DFT-PBE predicts that WTiSe₂Te₂ in P6̄m2 has an electronic density of states near the Fermi level (within about 0.4 eV) of 0.494 states/eV per atom. r2SCAN+rVV10+SOC predicts that a two-dimensional structure of SnGeF₄ in P2₁ (N = 2 layers) (remark: doubtful: it includes the strain energy of another functional's geometry) has a cleavage energy E_cl of 0.42 J m-2. HSE06@PBE gives a two-dimensional structure of CdI2-type hafnium diselenide (N = 4 layers) a VBM depth below vacuum of 5.97 eV. DFT-r2SCAN predicts that a two-dimensional structure of Mo₂TeSSe₂ has an average nearest-neighbor distance of 2.499 Å, a thickness t measured between outermost atomic centres of 3.857 Å, an a-axis lattice constant of 6.654 Å, a unit-cell edge length b of 11.55 Å, a mean bond length at the S site for 3-fold coordination of 2.404 Å and a mean bond length at the Te site for 3-fold coordination of 2.722 Å. DFT-PBE gives ZrTiSi₂ in Pmn2₁ a formation energy from the elements of -0.84 eV per atom. MS2 predicts that CaGa₂As₂ in R3̄m (remark: doubtful: it includes the strain energy of another functional's geometry) has a formation energy from the elements of -0.64 eV per atom. DFT-PBE predicts that 2H-molybdenum ditelluride has a harmonic average of the effective mass of holes over crystal directions of 1.503 m0. DFT-PBEsol predicts that Zr₂CN (101̄0) in R3̄m (3.8 Å slab) has a work function Φ of 2.59 eV. Stillinger-Weber (force field) predicts that Zn₃S₂Se (010) in Imm2 (11.6 Å slab) has a surface energy per unit area of 1.14 J m-2. DFT-PBE predicts that Li substituting for Rh in IrRhAl4 in I4/mmm (1 in 4) has an a-axis lattice constant of 6.078 Å, a lattice parameter c of 5.597 Å, an average distance from the impurity site to the 10 nearest atoms of 2.621 Å and a volumetric strain based on volume per atom of 0.228 %. DFT-PBEsol predicts that HfTiB₂ (100) in Pmn2₁ (4.7 Å slab) has an electronic density of states near the Fermi level (within about 0.2 eV) of 0.842 states/eV per atom. PET-OMat-S (machine-learned potential) predicts that the point defect Ag_Zn (site 1 of 2) in MgZnTe₂ in R3m (1-in-8 replacement) has a ΔE_sub of 0.89 eV. rev-vdW-DF2 gives a two-dimensional structure of AuTlI₄ in P2₁/c (1-layer) an average nearest-neighbor distance of 2.817 Å, a thickness t measured between outermost atomic centres of 3.786 Å, an a-axis lattice constant of 4.438 Å and a unit-cell edge length b of 7.814 Å. DFT-PBE gives Mg₂Cd₂Zn₂S₅O in Cm a formation energy from the elements of -1.03 eV per atom. DFT-PBE predicts that Sn2PbGe3Si4 in Pm has a crystal density of 4.863 g/cc, an average nearest-neighbor distance of 2.518 Å, an a-axis lattice constant of 7.279 Å, a unit-cell edge length b of 4.232 Å, a lattice parameter c of 17.34 Å and a β (conventional cell) of 97.83 degrees. AM05 gives the point defect Fᵢ (q = 0) in magnesium antimonide in P3̄m1 (30-atom supercell, Mg-rich conditions) (remark: doubtful: it includes the strain energy of another functional's geometry) a formation energy of -3.49 eV. DFT-PBE gives the point defect Sb_In (q = 0) (next to 4 Sb) in In₃AsSb₂ in P3m1 (supercell size: 24 atoms, reference: pure elements) a formation energy of 1.31 eV. DFT-PBEsol predicts that Cd₂ZnS₃ (112̄0) in P3m1 (6.1 Å slab) has an E_vac − E_CBM of 4.10 eV. DFT (LDA) predicts that In₃As₂Sb (112̄0) in P3m1 (8.8 Å slab) has a VBM depth below vacuum of 4.89 eV. DFT-PBE predicts that the point defect In_Cd (site 1 of 4) in Cd₄SeTe₃ in R3m (doped with 25% indium) has a calculated occupied-unoccupied gap of 0.000 eV. SCAN predicts that In₂Ga₂MgCdO₈ in Pm (remark: doubtful: it includes the strain energy of another functional's geometry) has a mixing energy relative to InGaMgO₄ and InGaCdO₄ in the R3m structure of 6.105 meV/atom. PBE+D3(BJ) predicts that a sheet of TaSe2 in P63/mmc (3 layers) has a cleavage energy E_cl of 0.57 J m-2. PW91 predicts that WTi3O8 in Cmmm (remark: doubtful) has an electronic density of states near the Fermi level (within about 0.4 eV) of 0.509 states/eV per atom. DFT-PBEsol gives GaNO₄ (100) in I4̄ (9.1 Å slab) an average nearest-neighbor distance of 1.428 Å, an extent of the slab's atomic coordinates along the surface normal of 10.92 Å and a minimum interatomic distance of 1.205 Å. MACE-MPA-0 (machine-learned potential) gives MgCu₂TiO₄ in C2/m a bulk modulus B_0 of 132 GPa. PET-OMat-S (machine-learned potential) gives Sc₂CuAg in Fm3̄m a bulk modulus B_0 of 81 GPa. revPBE+D3(BJ) predicts that the point defect Oᵢ (q = 0) in wurtzite cadmium telluride in P6₃mc (36 atoms per supercell) has a calculated largest eigenvalue gap in the neighborhood of the Fermi level of 0.933 eV and a calculated occupied-unoccupied gap of 0.933 eV. In experiments on CdTe (wurtzite, P63mc), the band gap is 1.53 eV (nanostructure, micro-photoluminescence). PBEsol+D3(BJ) predicts that Cd₃HgTeS₃ in Cm (remark: doubtful: it includes the strain energy of another functional's geometry) has a mixing energy relative to Cd₃HgTe₄ and Cd₃HgS₄ in the Cm structure of 29.31 meV/atom. DFT-PBE gives the point defect C_N (site 5 of 6) in InAlN₂ in P3m1 (doped with 16.7% carbon) (remark: doubtful) a net magnetic moment of the simulation cell (spin only) of 0.211 μB and a maximum site-projected spin moment of 0.116 μB. DFT (LDA) predicts that the point defect Zn_In (next to 3 As and 1 Sb) in In₂GaAsSb₂ in P3m1 (1-in-8 replacement) has a ΔE_sub of 0.35 eV. DFT-PBE gives CuPt-type Ga₂AsSb (112̄0) (8.5 Å slab) an E_vac − E_CBM of 3.96 eV. DFT-PBEsol gives MgIn2TiN4 in P-6m2 an elastic stiffness coefficient c33 of 193.7 GPa, an elastic stiffness coefficient c44 of 82.28 GPa, a Poisson's ratio (Voigt–Reuss–Hill average) of 0.351, a longitudinal wave velocity of the polycrystalline aggregate of 6.249 km/s, a polycrystalline shear wave velocity of 2.997 km/s and a Debye temperature from elastic constants of 424.6 K.